{"formula": "GeBi3SbS7", "sg": "P3m1", "xc": "HSE03", "remark": "doubtful: the step to a band edge, which was taken from another method's bands, may not hold here", "calculated bandgap energy [eV]": 0.9}
{"formula": "WMoTe4", "sg": "P-3m1", "case": "+0.8% biaxial strain in the (0001) plane", "xc": "HSE06@PBE", "calculated bandgap energy [eV]": 1.1}
{"formula": "hcp cadmium", "sg": "P6_3/mmc", "xc": "PBEsol+D3(BJ)", "density of electronic states g(E) within roughly 0.2 eV on either side of the Fermi level [states/eV per atom]": 0.201, "average vF [10⁵ m/s]": 14.14}
{"formula": "HfSnO4", "sg": "P2/c", "case": "-3.6% biaxial strain in the (010) plane", "xc": "DFT-PBE", "volume per atom [Å³/atom]": 14}
{"formula": "Zr4C3N", "sg": "Pm-3m", "xc": "DFT-r2SCAN", "volume per atom [Å³/atom]": 13}
{"formula": "gallium(II) sulfide", "sg": "P6_3mc", "xc": "PBE+D3(BJ)", "total energy with respect to the P-6m2 structure [meV per atom]": 0.20}
{"formula": "Ga2Ir2Y3Sb2", "sg": "C2/m", "xc": "DFT-PBE", "remark": "doubtful: it includes the strain energy of another functional's geometry", "ΔHf [eV per atom]": -0.7}
{"formula": "palladium ditelluride", "sg": "P-3m1", "case": "under uniaxial strain of +2% in the [1-100] direction, other dimensions fixed", "xc": "DFT-r2SCAN", "density of electronic states g(E) within roughly 0.2 eV on either side of the Fermi level [states/eV per atom]": 0.460, "energy difference ΔE with respect to the unstrained lattice [meV per atom]": 3.529, "σ (uniaxial, tension positive) [GPa]": 2.201}
{"formula": "HfTaCSn", "sg": "P3m1", "xc": "DFT-PBE", "remark": "doubtful: it includes the strain energy of another functional's geometry", "ΔHf [eV per atom]": 0.5}
{"formula": "W2Ta3C5", "sg": "Immm", "case": "(001)-plane biaxial strain: +0.5%", "xc": "MACE-MPA-0 (machine-learned potential)", "energy difference ΔE with respect to the unstrained lattice [meV per atom]": 1.075, "⟨σ∥⟩ (tension positive) [GPa]": 3.127}
{"formula": "silicon carbide", "sg": "Pmm2", "case": "+4.5% equibiaxial strain in (100), other strain components zero", "xc": "DFT-PBEsol", "mean NN distance [Å]": 1.824, "shortest Si–neighbor distance in the first coordination shell [Å]": 1.845, "longest center-to-vertex distance in the Si coordination polyhedron [Å]": 2.611}
{"formula": "scandium nitride", "sg": "P6_3/mmc", "case": "(0001)-plane biaxial strain: -0.75%", "xc": "DFT-PBE", "volume per atom [Å³/atom]": 13, "experiment": "unstrained ScN (Fm-3m): volume = 11.39 Å³/atom (diffraction)"}
{"formula": "ScGe2TaO6", "sg": "Fm-3m", "xc": "TPSS", "electron effective mass [m₀]": 0.28}
{"formula": "NiO", "sg": "Fm-3m", "case": "+1.5% biaxial strain in the (001) plane, other dimensions held", "xc": "LDA (VWN)", "remark": "not the ground state", "net magnetization [μB/atom]": 0.0}
{"formula": "CoMnNb2Sb2", "sg": "R3m", "case": "ε_[11-20] = -1.5%, uniaxial", "xc": "SevenNet-0 (machine-learned potential)", "volume per atom [Å³/atom]": 18}
{"formula": "indium monoselenide", "sg": "I4/mcm", "xc": "PET-OMAD-S (machine-learned potential)", "volume per atom [Å³/atom]": 26}